According to r²SCAN, LaY2Si (space group R-3m, no. 166) has a V/N of 33.2 Å³/atom.

According to r²SCAN, LuCo2B2C (space group I4/mmm) has a V/N of 10.4 Å³/atom.

According to r2SCAN+rVV10, KPH2S4 (space group Fdd2, no. 43) has a V/N of 22.0 Å³/atom.

According to r2SCAN+rVV10, Hg3S2I2 (space group Imma) has a V/N of 31.3 Å³/atom.

According to r²SCAN, Ru2TiSb (space group I4/mmm, no. 139) has a V/N of 15.5 Å³/atom.

According to r²SCAN, Li2MgCd (space group Fm-3m, no. 225) has a V/N of 18.5 Å³/atom.

At the HSE06 level, cristobalite-type BAsO4 (space group I-4) shows a V/N of 11.6 Å³/atom. Measurements on BAsO4 (I-4) find a volume of 11.26 Å³/atom (diffraction).

At the r2SCAN+rVV10 level, Li2Br3O2(ClO2) (space group P-1) shows a V/N of 17.8 Å³/atom.

According to PBEsol, NaBaCoH6 (space group F-43m, no. 216) has a V/N of 11.7 Å³/atom.

According to r²SCAN, ZrTa5C3 (space group P31m, no. 157) has a V/N of 14.3 Å³/atom.

According to r²SCAN, Pb4ZnTe5 (space group P3m1, no. 156) has a V/N of 34.5 Å³/atom.

According to r²SCAN, Pb2GaNbO6 (space group Amm2, no. 38) has a V/N of 12.9 Å³/atom.

At the HSE06 level, KAlTe2 (space group I-42d, no. 122) shows a V/N of 36.8 Å³/atom.

According to r2SCAN+rVV10, BaIn2Br4 (space group I-42d) has a V/N of 33.1 Å³/atom.

According to r²SCAN, CsRbSnO3 (space group C2/c, no. 15) has a V/N of 20.8 Å³/atom.

At the r²SCAN level, Y3Sc6Tl2PbC3 (space group P-3m1, no. 164) shows a V/N of 20.4 Å³/atom.

At the PBEsol level, VRuAs (space group F-43m, no. 216) shows a V/N of 15.6 Å³/atom.

According to r2SCAN+rVV10, CeCd2O2F4 (space group P-3m1) has a V/N of 13.7 Å³/atom.

According to LDA, VCuBe4 (space group P3m1) has a V/N of 9.0 Å³/atom.

At the r²SCAN level, InSCl (space group Pmmn, no. 59) shows a V/N of 25.1 Å³/atom.

At the HSE06 level, corderoite (Hg3S2Cl2) shows a V/N of 27.1 Å³/atom. In experiments on it, the volume is 25.52 Å³/atom (diffraction).

At the r²SCAN level, Mg3Rh4As (space group Im-3m, no. 229) shows a V/N of 14.2 Å³/atom.

At the r2SCAN+rVV10 level, ThSb2O2(BO3)2 (space group R-3m, no. 166) shows a V/N of 11.8 Å³/atom.

At the r²SCAN level, BaNiSn3 (space group I4mm, no. 107) shows a V/N of 25.6 Å³/atom.

At the r2SCAN+rVV10 level, BaAg4Te3 (space group Cm, no. 8) shows a V/N of 28.1 Å³/atom.

At the r²SCAN level, CuPaCl6 (space group R-3, no. 148) shows a V/N of 25.9 Å³/atom.

According to r²SCAN, LiNiBe2 (space group Fm-3m, no. 225) has a V/N of 9.2 Å³/atom.

At the r2SCAN+rVV10 level, RbBr2Cl (space group Pnma, no. 62) shows a V/N of 31.7 Å³/atom.

According to r2SCAN+rVV10, titanium monosulfide (TiS) (space group P-6m2, no. 187) has a V/N of 14.7 Å³/atom. In the lab, TiS (R-3m) shows a volume of 14.86 Å³/atom (diffraction).

According to HSE06, KCuS (space group Pnma, no. 62) has a V/N of 32.2 Å³/atom.

According to r2SCAN+rVV10, Mo3C2 (space group Immm, no. 71) has a V/N of 11.6 Å³/atom.

At the r2SCAN+rVV10 level, Li2CdSe2 (space group R3m, no. 160) shows a V/N of 22.4 Å³/atom.